Within r2SCAN, zinc-blende AlAs (F-43m) is found to have a calculated band gap of 1.82 eV. In the lab, AlAs (F-43m) shows a band gap of 2.17 eV (300 K, indirect).
Within PBE, the (100) surface of cuprostibite (Cu2Sb) (slab thickness = 10.1 Å) is found to have a calculated band gap of 0.00 eV. In the lab, bulk Cu2Sb (P4/nmm) shows a band gap of 0 eV (a metal, no gap).
the PbSn4Se5 (110) surface (I4/mmm) (slab thickness = 6.0 Å) was studied in PBE, where its calculated band gap equals 0.63 eV.
An atomically thin sheet of Bi3Sb3Se8S was studied in HSE06, where its calculated band gap equals 1.14 eV.
The (010) surface of AlTaO4 (C2/c) (15.0 Å film) was studied in revTPSS, where its calculated band gap equals 3.15 eV.
Within LDA, the (110) surface of halite (NaCl) (slab thickness = 4.0 Å) is found to have a calculated band gap of 4.38 eV. Experimentally, bulk NaCl (Fm-3m) has a band gap of 8.6 eV (298 K).
Within HSE06, MgTaVO6 (Amm2) is found to have a calculated band gap of 3.50 eV.
Within PBE+rVV10L, the (0001) surface of Mn3Ir (P63/mmc) (8.1 Å film) (remark: doubtful) is found to have a calculated band gap of 0.00 eV. In experiments on bulk Mn3Ir (L12 (AuCu3 type), Pm-3m), the band gap is 0 eV (metallic, no gap).
An atomically thin sheet of rhombohedral GeSe (1 monolayer) was studied in HSE06, where its calculated band gap equals 3.03 eV. Experiment gives GeSe (Pnma) a band gap of 1.26 eV (nanostructure, 4 layers, diffuse reflectance).
Tl3VSe3S (R3m) was studied in r²SCAN0, where its calculated band gap equals 3.00 eV.
the NaSnSb (10-10) surface (P63mc) (slab thickness = 7.5 Å) was studied in PBEsol, where its calculated band gap equals 0.00 eV.
An atomically thin sheet of Sn3GeS4Se4 (P3m1) (1 monolayer) was studied in vdW-DF-C09, where its calculated band gap equals 0.62 eV.